First-principles data

B2 YIr was studied in B3LYP, where its mean atomic volume equals 20.6 Å³ per atom. When it is measured, the volume is 19.65 Å³/atom (diffraction).
CdCl2-type cobalt chloride was studied in DFT-LDA, where its mean atomic volume equals 18.1 Å³ per atom. In experiments on it, the volume is 21.09 Å³/atom (diffraction).
tolbachite (CuCl2) (space group C2/m) was studied in DFT (PBE), where its mean atomic volume equals 27.9 Å³ per atom. In the lab, it shows a volume of 21.92 Å³/atom (diffraction).
Tm2ZnS4 (space group Pnma, no. 62) was studied in PBE+D3, where its mean atomic volume equals 22.7 Å³ per atom. Experiment gives Tm2ZnS4 (Pnma) a volume of 23.21 Å³/atom (diffraction).
bismuth-I was studied in DFT (PBE), where its mean atomic volume equals 36.9 Å³ per atom. When it is measured, the volume is 35.39 Å³/atom (diffraction).
Within DFT (PBE), LiBa4Ga5Se12 (space group P-42_1c, no. 114) is found to have a mean atomic volume of 28.7 Å³ per atom. Experiment gives LiBa4Ga5Se12 (P-421c) a volume of 27.35 Å³/atom (93 K, diffraction).
CASN (CaAlSiN3) (space group Cc, no. 9) was studied in DFT (PBEsol), where its mean atomic volume equals 11.7 Å³ per atom.
KInSe2 (space group C2/c) was studied in optB86b-vdW, where its mean atomic volume equals 31.7 Å³ per atom. Experiment gives it a volume of 31.17 Å³/atom (diffraction).
Within optB88-vdW, RbInS2 (space group C2/c, no. 15) is found to have a mean atomic volume of 30.0 Å³ per atom. When it is measured, the volume is 29.33 Å³/atom (diffraction).
Within MS2, LuNi2B2C (space group I4/mmm) is found to have a mean atomic volume of 10.3 Å³ per atom.
Cu3PS4 (space group Pmn21) was studied in r2SCAN-L, where its mean atomic volume equals 17.3 Å³ per atom. In experiments on it, the volume is 17.52 Å³/atom (diffraction).
Within rev-vdW-DF2, Cs2Hg3S4 (space group Ibam, no. 72) is found to have a mean atomic volume of 29.5 Å³ per atom. When it is measured, the volume is 29.19 Å³/atom (293 K, diffraction).
Within SCAN, HfRh3 (space group Pm-3m, no. 221) is found to have a mean atomic volume of 14.7 Å³ per atom. Experiment gives it a volume of 14.96 Å³/atom (diffraction).
Within r2SCAN+D3, Ag8GeS6 (space group Pna2_1, no. 33) is found to have a mean atomic volume of 19.6 Å³ per atom. In experiments on it, the volume is 19.99 Å³/atom (diffraction).
Within BEEF-vdW, rock salt strontium telluride (space group Fm-3m, no. 225) is found to have a mean atomic volume of 38.8 Å³ per atom.
ilmenite nickel titanate (space group R-3, no. 148) was studied in PBE+D3 (remark: D3 may have made this false), where its mean atomic volume equals 10.0 Å³ per atom. Experimentally, it has a volume of 10.11 Å³/atom (diffraction).